{"formula": "TaPd₆Zn intermetallic", "sg": "P4/mmm, no. 123", "case": "under 6 GPa pressure", "xc": "r²SCAN+SOC", "remark": "doubtful", "near-Fermi-level density of states (DOS, window half-width ≈ 0.2 eV) [states/eV per atom]": 0.357}
{"formula": "HfAgZn₂ intermetallic", "sg": "Fm-3m, no. 225", "case": "cell parameters taken from LaAgZn₂", "xc": "PBEsol", "near-Fermi-level density of states (DOS, window half-width ≈ 0.2 eV) [states/eV per atom]": 0.515, "Fermi-surface average of vF [10⁵ m/s]": 5.351, "VRH shear modulus G [GPa]": 12.98, "VRH Young's modulus [GPa]": 34.38, "elastic stiffness constant C11 [GPa]": 41.26, "elastic stiffness constant C12 [GPa]": 28.42}
{"formula": "RbTmO₂ (rubidium thulium oxide)", "sg": "R-3m, no. 166", "xc": "PBEsol", "near-Fermi-level density of states (DOS, window half-width ≈ 0.2 eV) [states/eV per atom]": 1.542, "Fermi-surface average of vF [10⁵ m/s]": 0.338, "degree of spin polarisation around EF [%]": -100, "maximum spin magnetic moment on a single atom [μB]": 1.801}
{"formula": "RuGe (ruthenium germanide)", "sg": "C2/m, no. 12", "case": "+2% [001] uniaxial strain", "xc": "LDA", "near-Fermi-level density of states (DOS, window half-width ≈ 0.2 eV) [states/eV per atom]": 0.789}
{"formula": "WPt₄ intermetallic", "sg": "I4/m, no. 87", "case": "under biaxial strain of -1.2% in the (110) plane", "xc": "LDA", "near-Fermi-level density of states (DOS, window half-width ≈ 0.2 eV) [states/eV per atom]": 0.830}
{"formula": "W₃Ru₃AgAl intermetallic", "sg": "Pmm2, no. 25", "xc": "r2SCAN", "near-Fermi-level density of states (DOS, window half-width ≈ 0.2 eV) [states/eV per atom]": 0.891}
{"formula": "D019 Co₃W", "xc": "HISS", "remark": "doubtful: the run may have ended in a false, metastable or unconverged electronic or spin state", "near-Fermi-level density of states (DOS, window half-width ≈ 0.2 eV) [states/eV per atom]": 0.384, "degree of spin polarisation around EF [%]": -19.39, "maximum spin magnetic moment on a single atom [μB]": 2.150}
{"formula": "PbSnZnSe3", "sg": "I4mm", "case": "at 4 GPa", "xc": "r2SCAN", "remark": "doubtful: the average over energy may be far from the value at the Fermi level itself, and can even change the other way", "near-Fermi-level density of states (DOS, window half-width ≈ 0.2 eV) [states/eV per atom]": 0.099}
{"formula": "Pd₃Al intermetallic", "sg": "Fm-3m, no. 225", "xc": "r2SCAN", "near-Fermi-level density of states (DOS, window half-width ≈ 0.2 eV) [states/eV per atom]": 0.362, "Fermi-surface average of vF [10⁵ m/s]": 6.671, "relative energy E_rel (reference: Pm-3m structure) [meV atom⁻¹]": 21.69}
{"formula": "IrB₂ (iridium boride)", "sg": "Pmmn, no. 59", "case": "under 5 GPa pressure", "xc": "LDA (VWN)", "near-Fermi-level density of states (DOS, window half-width ≈ 0.2 eV) [states/eV per atom]": 0.268}
{"formula": "Zr₆IrSb₂ (zirconium iridium antimonide)", "sg": "P-62m, no. 189", "case": "+2.4% (0001) biaxial strain, out-of-plane dimension fixed", "xc": "MS-PBEl", "near-Fermi-level density of states (DOS, window half-width ≈ 0.2 eV) [states/eV per atom]": 0.696}
{"formula": "LaFeSn2", "sg": "Cmcm", "xc": "PBEsol", "near-Fermi-level density of states (DOS, window half-width ≈ 0.2 eV) [states/eV per atom]": 1.134, "degree of spin polarisation around EF [%]": -55.36, "maximum spin magnetic moment on a single atom [μB]": 1.496}
{"formula": "ordered CaAl₁.₅Ga₂.₅", "sg": "Amm2, no. 38", "case": "under biaxial strain of +1% in the (010) plane", "xc": "BLYP", "near-Fermi-level density of states (DOS, window half-width ≈ 0.2 eV) [states/eV per atom]": 0.226}
{"formula": "Cr3Si-type AlMo₃", "case": "+2% [111] uniaxial strain", "xc": "LDA", "near-Fermi-level density of states (DOS, window half-width ≈ 0.2 eV) [states/eV per atom]": 0.467, "E_strain [meV atom⁻¹]": 5.242, "uniaxial stress (+ tensile, − compressive) [GPa]": 5.550}
{"formula": "L12 Fe₃Ge", "xc": "SCAN+rVV10", "near-Fermi-level density of states (DOS, window half-width ≈ 0.2 eV) [states/eV per atom]": 0.429, "Fermi-surface average of vF [10⁵ m/s]": 4.970, "degree of spin polarisation around EF [%]": 12.40, "maximum spin magnetic moment on a single atom [μB]": 2.625, "experiment": "ordered moment = 2.2 μB (for Fe, magnetization and Mossbauer spectroscopy)"}
{"formula": "Ba6InAu", "sg": "I4/mmm", "xc": "HSE06", "near-Fermi-level density of states (DOS, window half-width ≈ 0.2 eV) [states/eV per atom]": 0.918}
{"formula": "Au₃Ag₄ intermetallic", "sg": "Immm, no. 71", "case": "+0.75% [100] uniaxial strain", "xc": "r2SCAN", "near-Fermi-level density of states (DOS, window half-width ≈ 0.2 eV) [states/eV per atom]": 0.248, "E_strain [meV atom⁻¹]": 0.180, "uniaxial stress (+ tensile, − compressive) [GPa]": 0.526}
{"formula": "Ni₂CuIn₅ intermetallic", "sg": "Imm2, no. 44", "xc": "HSE06", "near-Fermi-level density of states (DOS, window half-width ≈ 0.2 eV) [states/eV per atom]": 0.370}
{"formula": "Ni₂CuIn intermetallic", "sg": "P4/mmm, no. 123", "xc": "LDA", "near-Fermi-level density of states (DOS, window half-width ≈ 0.2 eV) [states/eV per atom]": 0.333}
{"formula": "C₄Si₃Ta", "sg": "Amm2, no. 38", "case": "under 3 GPa pressure", "xc": "LDA", "near-Fermi-level density of states (DOS, window half-width ≈ 0.2 eV) [states/eV per atom]": 0.257}
{"formula": "UPtSn", "sg": "P-62m", "case": "+1% uniaxial strain along [1-100]", "xc": "HSE06", "near-Fermi-level density of states (DOS, window half-width ≈ 0.2 eV) [states/eV per atom]": 0.375, "degree of spin polarisation around EF [%]": 62.99, "maximum spin magnetic moment on a single atom [μB]": 2.630}
{"formula": "MgLa₃O (magnesium lanthanum oxide)", "sg": "Pm-3m, no. 221", "case": "-2% [001] uniaxial strain", "xc": "PBEsol", "near-Fermi-level density of states (DOS, window half-width ≈ 0.2 eV) [states/eV per atom]": 0.766, "E_strain [meV atom⁻¹]": 3.063, "uniaxial stress (+ tensile, − compressive) [GPa]": -1.917}
{"formula": "LaTiO3", "sg": "Imma", "case": "on the lattice of LaGaO3", "xc": "EV93", "near-Fermi-level density of states (DOS, window half-width ≈ 0.2 eV) [states/eV per atom]": 0.460}
{"formula": "ScNi₃Si₂ (scandium nickel silicide)", "sg": "P6/mmm, no. 191", "case": "cell parameters taken from YNi₃Si₂", "xc": "AM05", "near-Fermi-level density of states (DOS, window half-width ≈ 0.2 eV) [states/eV per atom]": 0.757, "maximum spin magnetic moment on a single atom [μB]": 0.000}
{"formula": "Ag₇Cu intermetallic", "sg": "R-3m, no. 166", "case": "under biaxial strain of -2% in the (0001) plane", "xc": "r2SCAN", "near-Fermi-level density of states (DOS, window half-width ≈ 0.2 eV) [states/eV per atom]": 0.253, "average in-plane stress (tensile positive) [GPa]": -4.068}
{"formula": "Ni₂Cu₄Al intermetallic", "sg": "R3m, no. 160", "xc": "OFR2", "near-Fermi-level density of states (DOS, window half-width ≈ 0.2 eV) [states/eV per atom]": 0.636, "maximum spin magnetic moment on a single atom [μB]": 0.318}
{"formula": "Nb₃Si₂ (niobium silicide)", "sg": "P4/mbm, no. 127", "xc": "HSE06", "near-Fermi-level density of states (DOS, window half-width ≈ 0.2 eV) [states/eV per atom]": 0.463}
{"formula": "Ba₂Sr₂Zn intermetallic", "sg": "I4/mmm, no. 139", "case": "uniaxial strain ∥ [100]: +2.25%, transverse dimensions constant", "xc": "AM05", "near-Fermi-level density of states (DOS, window half-width ≈ 0.2 eV) [states/eV per atom]": 0.964, "E_strain [meV atom⁻¹]": 2.673, "uniaxial stress (+ tensile, − compressive) [GPa]": 0.950}
{"formula": "MnCoGa intermetallic", "sg": "I4mm, no. 107", "xc": "r2SCAN", "near-Fermi-level density of states (DOS, window half-width ≈ 0.2 eV) [states/eV per atom]": 0.177, "Fermi-surface average of vF [10⁵ m/s]": 9.341, "degree of spin polarisation around EF [%]": 91.12, "maximum spin magnetic moment on a single atom [μB]": 3.624, "orbital magnetic moment of the most magnetic element [μB]": 0.015}
{"formula": "MgPtNiIn intermetallic", "sg": "F-43m, no. 216", "xc": "HSE06", "near-Fermi-level density of states (DOS, window half-width ≈ 0.2 eV) [states/eV per atom]": 0.365, "Fermi-surface average of vF [10⁵ m/s]": 9.497}
{"formula": "HfZrTaSe₆ (hafnium zirconium tantalum selenide)", "sg": "P3m1, no. 156", "case": "under biaxial strain of +1% in the (0001) plane", "xc": "r²SCAN+D3(BJ)", "near-Fermi-level density of states (DOS, window half-width ≈ 0.2 eV) [states/eV per atom]": 0.312, "E_strain [meV atom⁻¹]": 2.189, "average in-plane stress (tensile positive) [GPa]": 1.448}
{"formula": "HfSe (hafnium selenide)", "sg": "P6₃/mmc, no. 194", "xc": "LDA+SOC", "near-Fermi-level density of states (DOS, window half-width ≈ 0.2 eV) [states/eV per atom]": 0.262}